{"compound": "Ba2PdO3", "space_group": "Immm", "method": "DFT-r2SCAN", "V/N [A^3/atom]": 18, "measured": "volume 17.39 Å³/atom (diffraction)"}
{"compound": "B5AlN4P2", "space_group": "R3, no. 146", "system": "ε_biax = -1% in the (0001) plane", "method": "GFN1-xTB (tight binding)", "V/N [A^3/atom]": 9}
{"compound": "BaNiO3", "space_group": "P63mc", "system": "+2% biaxial strain in the (10-10) plane", "method": "PET-OMat-S (machine-learned potential)", "V/N [A^3/atom]": 14, "measured": "unstrained BaNiO3 (P63mc): volume 13.20 Å³/atom (diffraction)"}
{"compound": "Nb3Pt4", "space_group": "I4/mmm, no. 139", "method": "MACE-MPA-0 (machine-learned potential)", "V/N [A^3/atom]": 17}
{"compound": "MnFe8Pt3", "space_group": "Pmmm, no. 47", "method": "DFT-PBEsol", "remark": "not the ground state", "V/N [A^3/atom]": 12}
{"compound": "Ta5CN4", "space_group": "R-3m, no. 166", "method": "DFT (LDA)", "V/N [A^3/atom]": 10}
{"compound": "ScPt6Zn", "space_group": "P4/mmm", "method": "SevenNet-l3i5 (machine-learned potential)", "V/N [A^3/atom]": 16}
{"compound": "FeMoSe4", "space_group": "P2/c, no. 13", "method": "DFT-PBEsol", "V/N [A^3/atom]": 18}
{"compound": "SbSeCl", "space_group": "P63mc", "method": "r2SCAN+D3(BJ)", "V/N [A^3/atom]": 28}
{"compound": "TaNb3Ru2Si4", "space_group": "Cm, no. 8", "method": "DFT-HSE06", "V/N [A^3/atom]": 15}
{"compound": "RuCo4Cu4", "space_group": "I4/mmm, no. 139", "method": "SevenNet-l3i5 (machine-learned potential)", "V/N [A^3/atom]": 12}
{"compound": "Ag3Cu2NiIn2", "space_group": "R3m, no. 160", "system": "external pressure of 5 GPa", "method": "PET-OMAD-S (machine-learned potential)", "V/N [A^3/atom]": 15}
{"compound": "TaAs", "space_group": "I4_1md, no. 109", "method": "DFT (LDA)", "V/N [A^3/atom]": 17}
{"compound": "Ga3Al2P4Sb", "space_group": "Imm2", "system": "+1.5% biaxial strain in the (001) plane", "method": "GFN1-xTB (tight binding)", "V/N [A^3/atom]": 23}
{"compound": "Co4P4Se3S", "space_group": "R3, no. 146", "system": "ε_biax = +2% in the (11-20) plane", "method": "PET-OMAD-S (machine-learned potential)", "V/N [A^3/atom]": 14}
{"compound": "C15 KBi2", "method": "DFT-PBEsol", "V/N [A^3/atom]": 35}